First-principles data

- ordered Ge₀.₅Si₀.₅O₂ in No. 82, fixed SnSiO₄ cell: DFT-PBEsol computed band gap Eg 4.37 eV
- Na2CdPbO4 in I-42m: DFT-HSE06 computed band gap Eg 2.25 eV
- RhPt2Zn in P4/mmm: HSE12s computed band gap Eg 0.00 eV
- tetragonal potassium metaniobate: DFT-HSE06 computed band gap Eg 2.95 eV
- ordered MgS₀.₆Se₀.₄ in No. 8: DD-PBE0 computed band gap Eg 4.54 eV
- SrYIr₄ in No. 216, fixed CaYIr₄ cell: DFT-HSE06 computed band gap Eg 0.00 eV
- V₃C₄ in No. 71: DFT-HSE06 computed band gap Eg 0.00 eV
- scheelite-type barium tungsten oxide, (001) in-plane biaxial strain of +3%: DFT-PBEsol computed band gap Eg 4.67 eV
- ZnFeSb in No. 129, fixed CuFeSb cell: r²SCAN+rVV10 computed band gap Eg 0.00 eV
- LaLuCu2O2Se2 in P4mm, +2% biaxial strain in the (100) plane: DFT-HSE06 computed band gap Eg 1.92 eV
- K2LiSb in R3m: revPBE0 computed band gap Eg 1.93 eV
- In₂Sc₃P₅ in No. 12: DFT-HSE06 computed band gap Eg 0.00 eV
- BaPO₃ in No. 12: DFT-HSE06 computed band gap Eg 2.29 eV
- CaZnO₂ in No. 63: DFT-HSE06 computed band gap Eg 3.92 eV
- MgZn₂F₆ in No. 162, pressure: 16 GPa: vdW-DF-cx computed band gap Eg 5.00 eV
- TiWCoCu in Pmmm, +2% uniaxial strain along [001], other dimensions held: DFT-PBEsol computed band gap Eg 0.00 eV
- PbSnSeS in No. 12: DFT-HSE06 computed band gap Eg 0.23 eV
- Al₂WO₆ in No. 162, pressure: 10 GPa: DFT-r2SCAN computed band gap Eg 2.91 eV
- Ca3Zn3BiSb2H3 in R3: DFT-HSE06 computed band gap Eg 1.41 eV
- Cu₂HgGeS₂Te₂ in No. 42, (010) in-plane biaxial strain of -1.6%: r²SCAN+SOC computed band gap Eg 0.00 eV
- WAlO4 in P21/c: DFT-HSE06 (remark: doubtful: a missing or small moment may come from starting with too little spin, or none) computed band gap Eg 0.00 eV
- beryllium telluride in No. 164: evGW0@PBEsol computed band gap Eg 2.89 eV; vs experiment: BeTe (zinc blende, F-43m): band gap = 2.8 eV (300 K, indirect, optical reflection)
- ordered TiSi₀.₅Ge₀.₅ in No. 6: r²SCAN+SOC computed band gap Eg 0.00 eV
- Sr₂Sb₂O₂S₃ in No. 12, (001) in-plane biaxial strain of -2.4%: GW (G0W0 from r²SCAN) computed band gap Eg 1.93 eV; vs experiment: unstrained Sr2Sb2O2S3 (P21/c): band gap = 2.44 eV (powder, diffuse reflectance)
- Mg₂Zn₂SnPbO₈ in No. 12: MS0 computed band gap Eg 1.75 eV
- vanadium(II) oxide in No. 129, under +1.5% shear between [100] and [001]: DFT-HSE06 computed band gap Eg 0.00 eV
- Li2ZnGeS2Se2 in C2: DFT-PBEsol computed band gap Eg 1.62 eV
- SrRh₂Sn₂ in No. 69: DFT-HSE06 computed band gap Eg 0.00 eV
- RuSF in P3m1: r²SCAN-L computed band gap Eg 0.00 eV
- LaInCN₂O₂ in No. 156: PBE0 computed band gap Eg 4.32 eV
- trimagnesium diphosphide in No. 164: DFT-HSE06 computed band gap Eg 1.86 eV; vs experiment: Mg3P2 (Ia-3): band gap = 1.6 eV (approximate value)
- akimotoite (magnesium metasilicate) in No. 148, -0.75% [11̄00] uniaxial strain: DFT-r2SCAN computed band gap Eg 7.16 eV; vs experiment: unstrained MgSiO3 (enstatite, Pbca): band gap = 8.8 eV (300 K, normal-incidence specular reflectance)